Computed values

Formula & Symmetry & System & Functional & Remark & Calculated energy band gap [eV] & expt. \\
\hline
Br$_{2}$Hg$_{3}$Se$_{2}$ & C2/m & - & DFT-HSE06 & - & 2.48 & band gap 2.22 eV (direct) \\
SmCrO3 & Pnma & - & BLYP & 4f levels left out & 1.53 & - \\
gamma-InSe & R3m & - & optB88-vdW & - & 0.11 & band gap 1.26 eV (γ, single crystal, 300 K, direct) \\
ordered In$_{0.5}$Al$_{0.5}$P & I$\bar{4}$2d & - & B3LYP & - & 2.73 & In0.5Al0.5P (alloy, F-43m): smallest direct gap 2.61 eV (film, 6e+17 carriers per cm³, p-type cladding layer in laser structure, photoreflectance) \\
α-GaTe & - & - & r2SCAN0 & - & 2.75 & band gap 1.8 eV (layered, 0 K) \\
Al$_{11}$NaO$_{17}$ & P6$_{3}$/mmc & - & revPBE & - & 4.50 & band gap 6.0 eV (β-alumina) \\
cadmium telluromolybdate & P-421m & lattice parameters and atomic positions from r2SCAN+rVV10 & an optimally tuned hybrid with spin-orbit coupling & - & 4.88 & band gap 3.59 eV (tetragonal) \\
BiO$_{12}$Pb$_{3}$V$_{3}$ & Cc & at the r²SCAN equilibrium geometry & an optimally tuned hybrid with spin-orbit coupling & - & 3.79 & - \\
kesterite-type Cu$_{2}$GeSe$_{4}$Zn & - & at the r²SCAN equilibrium geometry & DD-RSH-CAM with spin-orbit coupling & - & 1.34 & band gap 1.38 eV (powder, diffuse reflectance) \\
K2CuNbS4 & Fddd & - & rev-vdW-DF2 & - & 1.96 & - \\
Ba$_{3}$Ho$_{2}$P$_{4}$S$_{16}$ & Pbcn & at the r²SCAN equilibrium geometry & r2SCAN0 & 4f levels left out & 4.34 & - \\
Mn$_{3}$O$_{4}$ & I4$_{1}$/amd & using the r2SCAN+U-optimized structure & LC-ωPBE & - & 8.14 & - \\
GeMnP$_{2}$ chalcopyrite & - & at the r²SCAN equilibrium geometry & G0W0 from r2SCAN with spin-orbit coupling & - & 1.64 & - \\
rock-salt RbH & Fm-3m & - & r2SCANh & - & 3.92 & band gap 4.91 eV (powder, optical transmission) \\
CCs$_{2}$O$_{3}$ & P2$_{1}$/c & - & PBE0 & - & 5.52 & - \\
Ga$_{2}$S$_{4}$Sr & Fddd & at the r²SCAN equilibrium geometry & PBE0 & - & 4.70 & band gap 4.4 eV (orthorhombic) \\
K$_{4}$Nb$_{2}$S$_{11}$ & Pca2$_{1}$ & r2SCAN+rVV10 optimized structure & DD-r2SCANH with r2SCAN's spin-orbit coupling & - & 2.99 & - \\
double perovskite NbO$_{6}$Sr$_{2}$Y & - & - & r2SCANh & - & 4.72 & band gap 3.9 eV (powder, diffuse reflectance) \\
alpha-Mg$_{3}$Sb$_{2}$ & - & - & BLYP & - & 0.15 & band gap 0.82 eV (0 K) \\
Br$_{5}$RbSn$_{2}$ & I4/mcm & - & DFT-HSE06 & - & 3.15 & optical gap 3.2 eV (powder, optical spectroscopy) \\
kamiokite (Fe$_{2}$Mo$_{3}$O$_{8}$) & - & - & revPBE & - & 0.00 & band gap 1.0 eV (polar hexagonal A2Mo3O8 (kamiokite type), single crystal, optical transmittance) \\
orthorhombic Bi$_{2}$S$_{3}$ & - & r2SCAN+rVV10 optimized structure & DFT-HSE06 & - & 2.00 & band gap 1.3 eV (orthorhombic) \\
La2S3 & Pnma & - & rVV10 & - & 1.04 & La2S3 (phase not stated): band gap 2.8 eV \\
zinc-blende BeS & F$\bar{4}$3m & at the r²SCAN equilibrium geometry & QSGW & - & 5.40 & band gap 5.5 eV \\
cubic perovskite TlMnCl3 & Pm-3m & - & r2SCAN+rVV10, corrected for spin-orbit coupling & - & 3.31 & - \\
CdSb-type SbZn & - & at the r²SCAN equilibrium geometry & DD-r2SCANH & without spin–orbit coupling, which may invert its bands & 0.53 & band gap 0.5 eV (orthorhombic, indirect) \\
orthorhombic Bi$_{2}$Nb$_{2}$O$_{9}$Sr & - & at the r²SCAN equilibrium geometry & mBJ & - & 3.01 & band gap 3.43 eV (orthorhombic) \\
CsInCl3 & I4/m & - & DFT-HSE06 & - & 2.98 & optical gap 3.0 eV (charge-ordered distorted double perovskite, 300 K, optical absorbance) \\
rock-salt NSc & - & - & optB86b-vdW & - & 0.00 & band gap 0.9 eV \\
InNaTe$_{2}$ & I4/mcm & r2SCAN+rVV10 optimized structure & PBE0 & - & 1.98 & - \\
Na3VB6O13 & P212121 & on the r2SCAN structure & LC-ωPBE & - & 10.91 & - \\
perite (BiClO$_{2}$Pb) & - & at the r²SCAN equilibrium geometry & r2SCAN0 & - & 4.08 & optical gap 2.45 eV (at an unstated temperature, by diffuse reflectance, on a powder) \\